Computed values

With PET-OMAD-S (machine-learned potential), we obtain for MgO (under biaxial strain of +2% in the (111) plane) an average volume per atom of 9.7 Å³ per atom. In experiments on unstrained MgO (Fm-3m), the volume is 9.34 Å³/atom (300 K, diffraction).

Calculations on delafossite CuAlO₂ (No. 166) (under biaxial strain of +0.5% in the (0001) plane) with GGA-PBEsol yield an average volume per atom of 10.0 Å³ per atom. As measured, unstrained CuAlO2 (R-3m) has a volume of 10.04 Å³/atom (diffraction).

With MACE-MPA-0 (machine-learned potential), we obtain for WNbMo₂ (No. 225) an average volume per atom of 16.4 Å³ per atom.

Calculations on AlAs (-1% strain applied along the [111] axis) with PET-OMat-S (machine-learned potential) yield an average volume per atom of 23.4 Å³ per atom. When unstrained AlAs (F-43m) is measured, the volume is 22.67 Å³/atom (diffraction).

Calculations on ordered Ga₀.₅Al₀.₅As (No. 156) with GGA-PBEsol yield an average volume per atom of 22.8 Å³ per atom.

With Vashishta (force field), we obtain for zinc-blende InP (F-43m) (+2% biaxial strain in the (111) plane) an average volume per atom of 25.9 Å³ per atom. Measurements on unstrained InP (F-43m) find a volume of 25.41 Å³/atom (diffraction).

With GGA-PBE, we obtain for hexagonal ZnS (under 2.5 GPa pressure) an average volume per atom of 19.5 Å³ per atom. Measurements on ZnS (P63mc) at ambient pressure find a volume of 19.81 Å³/atom (diffraction).

Calculations on ZnO with vdW-DF-cx yield an average volume per atom of 11.9 Å³ per atom. Measurements on it find a volume of 11.90 Å³/atom (298 K, diffraction).

With GGA-PBE, we obtain for AgCuSi (P63/mmc) an average volume per atom of 15.2 Å³ per atom.

Calculations on Co2ScSi2 (I4/mmm) with PET-OMAD-S (machine-learned potential) yield an average volume per atom of 13.2 Å³ per atom.

Calculations on ordered Sc₀.₅Ga₀.₅N (No. 156) with GGA-PBE yield an average volume per atom of 13.3 Å³ per atom.

With RPBE, we obtain for hexagonal close-packed Na an average volume per atom of 39.4 Å³ per atom. Experimentally, it has a volume of 37.81 Å³/atom (5 K, diffraction).

With GGA-PBEsol, we obtain for fluorite-type PtAl₂ (under biaxial strain of +4.5% in the (110) plane) an average volume per atom of 17.4 Å³ per atom. In experiments on unstrained PtAl2 (Fm-3m), the volume is 17.20 Å³/atom (diffraction).

With PET-OMAD-S (machine-learned potential), we obtain for Pb3NBi (Pm-3m) an average volume per atom of 25.6 Å³ per atom.

Calculations on W₂NiB₂ (No. 71) with PET-OMat-S (machine-learned potential) yield an average volume per atom of 10.4 Å³ per atom.

With PET-OMat-S (machine-learned potential), we obtain for ordered InP₀.₅Sb₀.₅ (No. 166) an average volume per atom of 25.1 Å³ per atom.

With MEAM (force field), we obtain for B2 PdCu (Pm-3m) (at 10 GPa) an average volume per atom of 12.1 Å³ per atom. In the lab, PdCu (Pm-3m) at ambient pressure shows a volume of 13.34 Å³/atom (diffraction).

With vdW-DF-cx, we obtain for AuIn₂Sn (No. 187) an average volume per atom of 23.9 Å³ per atom.

Calculations on cubic Sc₃In with GGA-PBEsol yield an average volume per atom of 22.2 Å³ per atom. Experimentally, Sc3In (P63/mmc) has a volume of 23.13 Å³/atom (diffraction).

With PET-OMAD-S (machine-learned potential), we obtain for AlBN₂ (No. 160) (+0.5% strain applied along the [0001] axis) an average volume per atom of 8.2 Å³ per atom.

With GGA-PBE, we obtain for cubic BAs (No. 216) (under 2.5 GPa pressure) an average volume per atom of 13.6 Å³ per atom. In experiments on BAs (F-43m) at ambient pressure, the volume is 13.63 Å³/atom (diffraction).

Calculations on stishovite (SiO₂) (No. 136) (under 7.5 GPa pressure) with rigid-ion Morse (force field) yield an average volume per atom of 8.2 Å³ per atom. Measurements on SiO2 (P42/mnm) at ambient pressure find a volume of 7.76 Å³/atom (diffraction).

With PET-OMAD-S (machine-learned potential), we obtain for TaV₃ (No. 225) an average volume per atom of 14.1 Å³ per atom.

With r²SCAN, we obtain for WMoCGe (No. 156) an average volume per atom of 12.9 Å³ per atom.